{"compound": "Cs4Au2PBi", "space_group": "Amm2, orthorhombic", "method": "MS0", "heat of formation [eV/atom]": -0.50}
{"compound": "Re3Fe3Ga2", "space_group": "Pmmm, orthorhombic", "method": "GGA-PBEsol", "net magnetization [μ_B/atom]": 0.75}
{"compound": "Na2InNiF8", "space_group": "P2/m", "method": "r2SCAN+rVV10", "remark": "doubtful: it includes the strain energy of another functional's geometry", "heat of formation [eV/atom]": -2.63}
{"compound": "VW3Se8", "space_group": "Imm2, orthorhombic", "method": "r2SCAN+rVV10", "electronic density of states near the Fermi level (within about 0.4 eV) [states/eV per atom]": 0.277}
{"compound": "LaNiO6Br", "space_group": "P312, trigonal", "system": "spins 120° spiral", "method": "HSE", "theoretical electronic band gap [eV]": 2.04}
{"compound": "FeCoSi", "space_group": "Pnma, orthorhombic", "system": "-1.2% biaxial strain in the (010) plane", "method": "HISS", "electronic density of states near the Fermi level (within about 0.4 eV) [states/eV per atom]": 0.196, "spin polarisation in the vicinity of the Fermi level [%]": 5.95, "largest atomic spin magnetic moment [μ_B]": 2.737}
{"compound": "LiGaSe2", "space_group": "Pccm, orthorhombic", "system": "Pccm order with 50% unlike pairs", "method": "r2SCAN+D3(BJ)", "V/N [Å^3/atom]": 23.2, "measured": "LiGaSe2 (Pna21): volume = 22.98 Å³/atom (diffraction)"}
{"compound": "La2LuNiAl3Ge2", "space_group": "Amm2, orthorhombic", "system": "+3% uniaxial strain along [010], other dimensions held", "method": "MACE-MPA-0 (machine-learned potential)", "strain energy per atom [meV/atom]": 4.630, "longitudinal stress in uniaxial tension (+) or compression (−) [GPa]": 2.313}
{"compound": "RbTlCu2H4", "space_group": "F-43m, cubic", "method": "PET-OMat-S (machine-learned potential)", "G_Hill [GPa]": 13.67, "E_Hill [GPa]": 37.86, "elastic tensor component C11 [GPa]": 63.86, "elastic tensor component C12 [GPa]": 50.33, "elastic tensor component C44 [GPa]": 21.81, "VRH Poisson's ratio": 0.385}
{"compound": "CaV2O6", "space_group": "C2/m, monoclinic", "system": "-0.5% uniaxial strain along [010]", "method": "MS0", "remark": "doubtful", "directional harmonic mean hole mass ⟨1/mh*⟩⁻¹ [m_e]": 3.515}
{"compound": "PdO2F2", "space_group": "P-1, triclinic", "method": "r2SCAN+rVV10", "theoretical lowest direct band-gap energy E_dir [eV]": 1.154}
{"compound": "Cu2CdSnSeTe3", "space_group": "Cm", "system": "-1% uniaxial strain along [100]", "method": "GGA-PBEsol", "V/N [Å^3/atom]": 28.0}
{"compound": "Co2Pd5Ni5", "space_group": "C2/m, monoclinic", "method": "PBEsol+DMFT", "theoretical electronic band gap [eV]": 0.00}
{"compound": "HfTi7O16", "space_group": "P1, triclinic", "system": "+2% uniaxial strain along [001], other dimensions held", "method": "GW (G₀W₀@r2SCAN)", "theoretical lowest direct band-gap energy E_dir [eV]": 3.889}
{"compound": "Au9CuAg2", "space_group": "Cmmm, orthorhombic", "system": "at 4 GPa", "method": "vdW-DF-C09", "theoretical electronic band gap [eV]": 0.00}
{"compound": "Cr3W", "space_group": "Immm, orthorhombic", "method": "r²SCAN", "V/N [Å^3/atom]": 12.5}
{"compound": "Ga2B2N3As", "space_group": "P3m1, trigonal", "system": "at 6 GPa", "method": "DFT-LDA", "remark": "doubtful: it relaxed to a cell whose proportions differ from the given one's by over 8%", "V/N [Å^3/atom]": 10.4}
{"compound": "TiTaNiCu2", "space_group": "P4/nmm, tetragonal", "system": "-1.2% biaxial strain in the (110) plane", "method": "DFT-LDA", "electronic density of states near the Fermi level (within about 0.2 eV) [states/eV per atom]": 0.538}
{"compound": "Fr4Mg2TeSe3", "space_group": "Cm, monoclinic", "method": "mTASK", "average electron effective mass [m_e]": 0.29}
{"compound": "Hf5Ni4Ge", "space_group": "P4/mmm", "method": "PET-OMat-S (machine-learned potential)", "incompressibility [GPa]": 135}
{"compound": "C6H14O5", "space_group": "C2, monoclinic", "system": "at 6 GPa", "method": "HSE06+D3(BJ)", "theoretical lowest direct band-gap energy E_dir [eV]": 7.952, "directional harmonic mean hole mass ⟨1/mh*⟩⁻¹ [m_e]": 1.723}
{"compound": "As2S3", "space_group": "Pnma, orthorhombic", "method": "HSE06+D3(BJ)", "theoretical lowest direct band-gap energy E_dir [eV]": 1.925, "measured": "As2S3 (phase not stated): smallest direct gap = 2.9 eV (single crystal, optical absorption and reflectivity)"}
{"compound": "MnCu5P", "space_group": "P4/mmm", "method": "MACE-MPA-0 (machine-learned potential)", "elastic tensor component C44 [GPa]": 56.53, "VRH Poisson's ratio": 0.342, "polycrystalline longitudinal sound velocity [km/s]": 5.007, "S-wave velocity of the polycrystalline material [km/s]": 2.457, "elastic-constant Debye temperature TD [K]": 347.9}
{"compound": "y-Y2Si2O7", "system": "+0.5% biaxial strain in the (010) plane", "method": "HSE", "theoretical electronic band gap [eV]": 7.04}